Computed values

Calculations on cubic perovskite CsCaF3 (Pm-3m) (at 2 GPa) with GGA-PBEsol yield a lowest optical phonon at the zone centre (negative if imaginary) of 95.70 cm⁻¹, a mean lattice thermal conductivity at 300 K of 2.517 W/(m K) and a mean lattice thermal conductivity at 300 K with a single isotope of each element of 2.528 W/(m K). With PET-OMAD-S (machine-learned potential), we obtain for galena (PbS) a longitudinal speed of sound in a polycrystal of 3.354 km/s, a transverse speed of sound in a polycrystal of 1.808 km/s and an elastic Debye temperature of 203.5 K. Experimentally, it has a longitudinal speed of sound of 3450 m/s (300 K, ultrasonic pulse-echo), a transverse speed of sound of 1910 m/s (NaCl type) and a Debye temperature of 225 K (cubic NaCl, calorimetric, 3-D Debye fit to heat capacity, 50 K to room temperature). With GGA-PBEsol, we obtain for cubic CdTe (biaxially strained by +2.4% in the (001) plane) a hole mass (harmonic mean over directions) of 0.114 m_e, a shear modulus (Hill average) of 14.08 GPa, a Young's modulus (Hill average) of 37.68 GPa, an energy relative to the unstrained cell of 4.664 meV/atom and a mean in-plane stress, positive in tension of 0.909 GPa. In the lab, unstrained CdTe (F-43m) shows a shear modulus of 14.2 GPa and a Young's modulus of 36.5 GPa (polycrystal, 298 K, hot-pressed Irtran). In the lab, unstrained CdTe (zincblende, F-43m) shows a hole mass of 0.75 m_e (300 K). With PET-OMAD-S (machine-learned potential), we obtain for B2 CuY a bulk modulus of 72 GPa. Experiment gives it a bulk modulus of 70.5 GPa (single crystal, from single-crystal elastic constants). Calculations on CrB-type NiB (biaxially strained by -2.4% in the (100) plane) with AM05 yield a volume of 7.7 Å³/atom. When unstrained NiB (Cmcm) is measured, the volume is 8.02 Å³/atom (diffraction). Calculations on TaZr₂C₂N (P3m1) with GGA-PBEsol yield a bulk modulus of 273 GPa. With GGA-PBEsol, we obtain for perovskite KVF3 (Pm-3m) (remark: not the ground state) a largest spin moment on one atom of 2.553 μB. Calculations on Ga₂AlP₂Sb (P3m1) with LDA yield an elastic constant C44 of 36.86 GPa, a Poisson's ratio (Hill average) of 0.267, a Vickers hardness (empirical estimate) of 6.248 GPa, a longitudinal speed of sound in a polycrystal of 5.462 km/s, a transverse speed of sound in a polycrystal of 3.082 km/s and an elastic Debye temperature of 362.9 K. With TPSS, we obtain for anatase (TiO₂) (remark: doubtful: it includes the strain energy of another functional's geometry) a formation energy of -3.09 eV/atom. Experiment gives TiO2 (I41/amd) a formation enthalpy of -941.4 kJ/mol, or -3.252 eV/atom (anatase, 298 K). Calculations on 3C-Ag with vdW-DF-cx yield a volume of 16.9 Å³/atom. In experiments on it, the volume is 17.06 Å³/atom (diffraction). With GGA-PBE, we obtain for D022 TaAl3 (I4/mmm) (at 3 GPa) a volume of 15.6 Å³/atom. In experiments on TaAl3 (I4/mmm) at ambient pressure, the volume is 15.75 Å³/atom (293 K, diffraction). Calculations on NaCl-type BaSe with PET-OMAD-S (machine-learned potential) yield a bulk modulus of 39 GPa. Experimentally, it has a bulk modulus of 43 GPa (high-pressure x-ray diffraction). Calculations on TaMoN₂ (P6₃/mmc) with PET-OMat-S (machine-learned potential) yield a bulk modulus of 356 GPa. With GGA-PBE, we obtain for CrB-type CaSi (remark: doubtful) a mean Fermi velocity of 3.492 10⁵ m/s. Calculations on ordered Cd₀.₅Zn₀.₅Se₀.₅Te₀.₅ (R3m) with PET-OMAD-S (machine-learned potential) yield a bulk modulus of 47 GPa. With PBE0, we obtain for Si2GeSn (Pmm2) (remark: doubtful: the step to a band edge, which was taken from another method's bands, may not hold here) a calculated smallest direct gap of 1.557 eV.